| Formula | Symmetry | Theory | Result | observed |
|---|---|---|---|---|
| Sn₃Si₅GeC₉ | P31m | SevenNet-0 (machine-learned potential) | Voigt–Reuss–Hill shear modulus 95.79 GPa; isotropic Young's modulus in the Voigt–Reuss–Hill (VRH) scheme 244.9 GPa; highest Γ-point phonon frequency of the simulation cell 787.6 1/cm; formation energy referenced to the P3m1 phases of SnSi₂C₃ and SnGe₂C₃ -2.294 meV per atom | - |
| Zn₂CdHg₃S₃Te₃ | Cm | Stillinger-Weber (force field) | Voigt–Reuss–Hill shear modulus 23.89 GPa; isotropic Young's modulus in the Voigt–Reuss–Hill (VRH) scheme 63.59 GPa; highest Γ-point phonon frequency of the simulation cell 394.1 1/cm; formation energy referenced to the R3m phases of CdHgSTe and ZnHgSTe -0.909 meV per atom; Poisson's ratio (Voigt–Reuss–Hill average) 0.331; longitudinal wave speed cL in a polycrystal 3.762 km/s | - |
| LiScTe₄ | P2₁/c | PET-OMAD-S (machine-learned potential) | Voigt–Reuss–Hill shear modulus 16.67 GPa; isotropic Young's modulus in the Voigt–Reuss–Hill (VRH) scheme 42.77 GPa; Poisson's ratio (Voigt–Reuss–Hill average) 0.283; longitudinal wave speed cL in a polycrystal 3.145 km/s; transverse acoustic velocity vT in polycrystalline form 1.730 km/s; Debye temperature (elastic) 189.2 K | - |
| rocksalt zirconium(III) nitride | Fm3̄m | MACE-MPA-0 (machine-learned potential) | Voigt–Reuss–Hill shear modulus 127.1 GPa; isotropic Young's modulus in the Voigt–Reuss–Hill (VRH) scheme 326.0 GPa; elastic stiffness c11 482.7 GPa; elastic stiffness c12 133.6 GPa; elastic stiffness c44 102.6 GPa; Poisson's ratio (Voigt–Reuss–Hill average) 0.283 | shear modulus 157 GPa (cubic rocksalt), Young's modulus 510 GPa (fcc), C11 471 GPa (rock salt), C12 88 GPa (295 K, neutron scattering), C44 138 GPa (rock salt), Poisson's ratio 0.26 |
| AlInGa₂Zn₂O₈ | C2/m | r2SCAN+D4 | Voigt–Reuss–Hill shear modulus 85.97 GPa; isotropic Young's modulus in the Voigt–Reuss–Hill (VRH) scheme 223.9 GPa; highest Γ-point phonon frequency of the simulation cell 694.5 1/cm; formation energy referenced to the Imma phases of InGaZnO₄ and AlGaZnO₄ 16.78 meV per atom; Poisson's ratio (Voigt–Reuss–Hill average) 0.302; longitudinal wave speed cL in a polycrystal 7.079 km/s | - |
| ordered Sn₀.₅Ge₀.₂₅Si₀.₂₅ | Pmm2 | PET-MAD-S 1.6 (machine-learned potential) | Voigt–Reuss–Hill shear modulus 28.71 GPa; isotropic Young's modulus in the Voigt–Reuss–Hill (VRH) scheme 73.06 GPa; Poisson's ratio (Voigt–Reuss–Hill average) 0.272; estimated Vickers hardness (empirical correlation) 4.335 GPa | - |
| spinel cadmium aluminum sulfide | Fd3̄m | r2SCAN+rVV10 | Voigt–Reuss–Hill shear modulus 35.95 GPa; isotropic Young's modulus in the Voigt–Reuss–Hill (VRH) scheme 95.29 GPa; elastic stiffness c11 114.7 GPa; elastic stiffness c12 79.20 GPa; elastic stiffness c44 57.40 GPa; Poisson's ratio (Voigt–Reuss–Hill average) 0.326 | - |
| Pd6Ge2Si | P-62m | MACE-MPA-0 (machine-learned potential) | Voigt–Reuss–Hill shear modulus 50.41 GPa; isotropic Young's modulus in the Voigt–Reuss–Hill (VRH) scheme 136.9 GPa; elastic stiffness c11 231.6 GPa; elastic stiffness c12 130.2 GPa; elastic stiffness c13 140.1 GPa; elastic stiffness c33 172.6 GPa | - |
| InGaSSe | R3m | PET-OMat-S+D3(BJ) (machine-learned potential) | Voigt–Reuss–Hill shear modulus 12.26 GPa; isotropic Young's modulus in the Voigt–Reuss–Hill (VRH) scheme 32.01 GPa; elastic stiffness c11 73.00 GPa; elastic stiffness c12 20.73 GPa; elastic stiffness c13 8.15 GPa; elastic stiffness c33 40.66 GPa | - |
| GdCo₄Ni | Cmmm | MACE-MPA-0 (machine-learned potential) | Voigt–Reuss–Hill shear modulus 61.04 GPa; isotropic Young's modulus in the Voigt–Reuss–Hill (VRH) scheme 161.8 GPa; highest Γ-point phonon frequency of the simulation cell 276.6 1/cm; formation energy referenced to the P6/mmm phases of GdNi₅ and GdCo₅ 13.92 meV per atom; Poisson's ratio (Voigt–Reuss–Hill average) 0.326; longitudinal wave speed cL in a polycrystal 5.128 km/s | - |
| Au3NbSe4 | P-43m | PBE | Voigt–Reuss–Hill shear modulus 16.56 GPa; isotropic Young's modulus in the Voigt–Reuss–Hill (VRH) scheme 42.18 GPa; elastic stiffness c11 61.63 GPa; elastic stiffness c12 15.72 GPa; elastic stiffness c44 13.28 GPa | - |
| ordered Hf₀.₇₅Zr₀.₂₅O₂ | P1 | SevenNet-0 (machine-learned potential) | Voigt–Reuss–Hill shear modulus 87.09 GPa; isotropic Young's modulus in the Voigt–Reuss–Hill (VRH) scheme 222.6 GPa; highest Γ-point phonon frequency of the simulation cell 703.8 1/cm; formation energy referenced to the P21/c phases of HfO₂ and ZrO₂ -0.477 meV per atom; Poisson's ratio (Voigt–Reuss–Hill average) 0.278; longitudinal wave speed cL in a polycrystal 5.648 km/s | - |